Calculated properties

* Cs₂Mo₃O₁₀ in C2/c, No. 15: DFT-HSE06 net moment 0.00 μB/atom
* BiBrCaO₂ in I4mm, No. 107: optB86b-vdW net moment 0.00 μB/atom
* Al₂Co₃Fe in P-3m1, No. 164: DFT-r2SCAN net moment 0.85 μB/atom
* Cl₃CsPb in Fddd, No. 70: r2SCAN+rVV10 net moment 0.00 μB/atom
* LuOF in P21/m: DFT-HSE06 net moment 0.00 μB/atom
* thortveitite-type Mn₂O₇V₂: PBE+U (remark: the magnetic order is undecided) net moment 0.91 μB/atom
* VHO in P4/mmm: DFT-r2SCAN net moment 0.00 μB/atom
* B₅Fe₂Mn₂W in I4₁/a, No. 88: DFT-r2SCAN (remark: the magnetic order is undecided) net moment 0.93 μB/atom
* CoFeSiTi in F-43m, No. 216: DFT-r2SCAN net moment 0.00 μB/atom; vs measured: saturation moment per atom 0.3108 μB (magnetometry)
* AsGeTe₂U₂ in P4₂/mmc, No. 131: DFT-r2SCAN (remark: the magnetic order is undecided) net moment 0.81 μB/atom
* NSbTi₃ in Cmcm, No. 63: DFT-r2SCAN net moment 0.00 μB/atom
* Fe₃O₁₂SbV₂ in Cc, No. 9: r2SCAN+U net moment 0.00 μB/atom
* TlCr2V3S8 in Cm: DFT-r2SCAN net moment 0.29 μB/atom
* F₆H₈KMoN₂ in Fm-3m, No. 225: DFT-r2SCAN (remark: the magnetic order is undecided) net moment 0.17 μB/atom
* Mn₂Se₄Sn in Cmmm, No. 65: r2SCAN+rVV10 net moment 0.00 μB/atom
* Ca₂Cl₆Pb in Immm, No. 71: r2SCAN+rVV10 net moment 0.00 μB/atom
* CsF₆KNi₂ in P4/mmm, No. 123: r2SCAN+U net moment 0.00 μB/atom
* CdIn4P4Se in R3m: HSEsol net moment 0.00 μB/atom
* elpasolite Cs₂F₆KYb: DFT-r2SCAN net moment 0.10 μB/atom
* RbSbSe in Pnma: optB86b-vdW net moment 0.00 μB/atom
* F₂Pb in P2₁/m, No. 11: DFT-HSE06 net moment 0.00 μB/atom
* CuInPd₂ in Pmmn, No. 59: DFT-r2SCAN net moment 0.00 μB/atom
* Al₆Hg₃S₁₁ in P1, No. 1: DFT-r2SCAN net moment 0.00 μB/atom
* NaSi2BO6 in P-4: DFT-r2SCAN net moment 0.00 μB/atom
* Fe₂O₅Pb₂ in P4mm, No. 99: r2SCAN+U net moment 0.00 μB/atom
* Al₃B₄Be₂ in P-3m1, No. 164: DFT-r2SCAN net moment 0.00 μB/atom
* F₃Ta in P-1, No. 2: r2SCAN+rVV10 net moment 0.00 μB/atom
* InMoO₇V in P6₃, No. 173: DFT-r2SCAN net moment 0.00 μB/atom
* Sc2Zr7In in P21/m: DFT-r2SCAN net moment 0.13 μB/atom
* Cu₅Ni₂O₇ in C2/m, No. 12: DFT-r2SCAN net moment 0.00 μB/atom
* CsAu2P in P4/nmm: r2SCAN+rVV10 net moment 0.00 μB/atom
* As₂S₆Se₆ in R32, No. 155: r2SCAN+rVV10 net moment 0.00 μB/atom